HSE06 hybrid DFT gives ZnSb₂O₆ [C2/m] (at the lattice parameters of ZnV₂O₆) a calculated smallest direct gap of 2.977 eV. In experiments on unstrained ZnSb2O6 (P42/mnm), the band gap is 3.31 eV (single crystal, 295 K, UV-vis absorption edge).
DFT-LDA gives ZrNi₂Si₂ [I4/mmm] a density of states within about 0.2 eV of the Fermi level of 0.573 states/eV per atom.
r2SCAN meta-GGA predicts that TaRh₂B₄ [Immm] (at the lattice parameters of TaCo₂B₄) has an elastic Debye temperature of 748.1 K.
DFT (PBEsol) predicts that Li₆UO₆ [R3̄m] (under biaxial strain of +1% in the (0001) plane) has a lowest optical phonon at the zone centre (negative if imaginary) of 40.94 cm⁻¹, a mean electronic relative permittivity of 3.204, a long-wavelength refractive index (mean over directions) of 1.790 and a birefringence (extraordinary less ordinary index) of -0.073.
r2SCAN meta-GGA predicts that MgCdZn4Se6 [Cm] has a hole mass (harmonic mean over directions) of 0.378 m_e.
r2SCAN meta-GGA gives CdCr₂Te₄ [Fd3̄m] a density of states within about 0.4 eV of the Fermi level of 0.112 states/eV per atom, a spin polarisation near the Fermi level of 72.25 % and a largest spin moment on one atom of 3.249 μB.
GAM predicts that CuAgC₈P₆ [Cm] (remark: doubtful: the gap is so narrow that the bands may be crossed or inverted) has a calculated smallest direct gap of 0.062 eV.
DFT (PBEsol) predicts that Mn3Sn [Pm-3n] (on the lattice of V3Sn) has a magnetic moment of 1.73 μB per atom.
r2SCAN meta-GGA gives HfInSn [Cmcm] a volume of 22.2 Å³ per atom.
DFT-LDA gives Be₄RuGe [F4̄3m] a formation energy of -0.24 eV per atom.
DFT (PBEsol) gives Ru3CoNiAl5 [P4mm] (at 8 GPa) a lattice constant a of 2.911 Å, a lattice constant c of 14.30 Å, a density of 7.616 g/cm³ and a mean distance to the nearest neighbour of 2.494 Å.
r2SCAN meta-GGA predicts that BaZnO₂ [P3₁21] has a formation energy of -2.30 eV per atom.